Within HSE06 hybrid DFT, MgZn2O3 (Cc) is found to have a calculated band gap E_g of 3.23 eV. When MgZn2O3 (alloy, P63mc) is measured, the band gap is 3.99 eV (film, optical transmission).